Calculated properties

Task: estimate the mBEEF result for HgCdS2 (space group R3m) (+0.75% isotropic strain within the (10-10) plane).
Answer: volume per atom 26.2 A^3/atom

Q: What does GGA-PBEsol give for InLa2Te (space group R-3m) (R-3m-ordered)?
A: The volume per atom is 33.2 A^3/atom.

Task: estimate the PET-OMat-S (machine-learned potential) result for BiNa2Cs (space group Fm-3m).
Answer: volume per atom 35.8 A^3/atom

Q: What does OFR2 give for Al2Cr5Ti (space group P-4m2)?
A: The volume per atom is 12.3 A^3/atom.

Q: What does HSE06+D3(BJ) give for C5H10N2O6 (space group P2_1) (under an applied pressure of 2 GPa)?
A: The volume per atom is 8.1 A^3/atom.
Experimentally, C5H10N2O6 (P21) at ambient pressure has a volume of 9.01 Å³/atom (80 K, diffraction).

Task: estimate the r²SCAN result for Ga2Ru3Mo3 (space group R3m) (+3% isotropic strain within the (0001) plane).
Answer: volume per atom 14.9 A^3/atom

Q: What does r²SCAN give for CaAuP (space group P-6m2)?
A: The volume per atom is 20.8 A^3/atom.
Measurements on CaAuP (P63/mmc) find a volume of 20.47 Å³/atom (diffraction).

Q: What does DFT-LDA give for distrontium iridium tetroxide (space group I4/mmm) (under an applied pressure of 15 GPa)?
A: The volume per atom is 12.3 A^3/atom.
When Sr2IrO4 (I41/acd) at ambient pressure is measured, the volume is 13.89 Å³/atom (diffraction).

Task: estimate the HSE result for W5Ti4Al (space group P4/mmm).
Answer: volume per atom 15.7 A^3/atom

Q: What does GGA-PBEsol give for Co4HfSc3 (space group Pmmm) (-0.75% isotropic strain within the (001) plane)?
A: The volume per atom is 14.6 A^3/atom.

Task: estimate the PET-OMat-S (machine-learned potential) result for NiPt2Ti3Si3 (space group P3m1) (+1% uniaxial deformation along [11-20]).
Answer: volume per atom 16.3 A^3/atom

Q: What does HISS give for ZnSnSb2 (space group I-42d) (+1.6% uniaxial strain along [110])?
A: The volume per atom is 31.4 A^3/atom.

Q: What does PET-MAD-S 1.6 (machine-learned potential) give for HgCu2GeSe3Te (space group Amm2)?
A: The volume per atom is 24.6 A^3/atom.

Q: What does GGA-PBEsol give for Fe3N2 (space group R-3c) (120° magnetically ordered state)?
A: The volume per atom is 8.4 A^3/atom.

Task: estimate the GGA-PBEsol result for cesium copper tribromide (space group I4/mmm) (+2.4% uniaxial deformation along [001]).
Answer: volume per atom 29.7 A^3/atom
In the lab, unstrained CsCuBr3 (C2221) shows a volume of 30.98 Å³/atom (diffraction).

Q: What does PET-OMat-S+D3(BJ) (machine-learned potential) give for Zr2Pr2O5S2 (space group I4/mmm)?
A: The volume per atom is 17.5 A^3/atom.

Task: estimate the r²SCAN result for Cu4AgPt3 (space group Pmm2) (-2% uniaxial deformation along [010]).
Answer: volume per atom 13.7 A^3/atom

Q: What does r²SCAN give for Mo2W3Ta2 (space group R-3m) (-2% isotropic strain within the (0001) plane)?
A: The volume per atom is 16.0 A^3/atom.

Task: estimate the GGA-PBEsol result for cadmium silicon phosphide chalcopyrite.
Answer: volume per atom 20.9 A^3/atom

Task: estimate the PET-OMat-S+D3(BJ) (machine-learned potential) result for In3Al4AsBi6 (space group R3m).
Answer: volume per atom 33.4 A^3/atom

Task: estimate the PET-OMat-S (machine-learned potential) result for BaNi3O4 (space group Cmmm) (remark: not the ground state).
Answer: volume per atom 15.0 A^3/atom

Q: What does r²SCAN give for PtNi3V6 (space group Amm2) (under an applied pressure of 8 GPa)?
A: The volume per atom is 12.1 A^3/atom.

Q: What does MACE-MPA-0 (machine-learned potential) give for Mg2Ni10As3P (space group C2)?
A: The volume per atom is 13.3 A^3/atom.

Task: estimate the GFN1-xTB (tight binding) result for Zr2S3 (space group C2/m) (-0.75% uniaxial deformation along [100]).
Answer: volume per atom 21.9 A^3/atom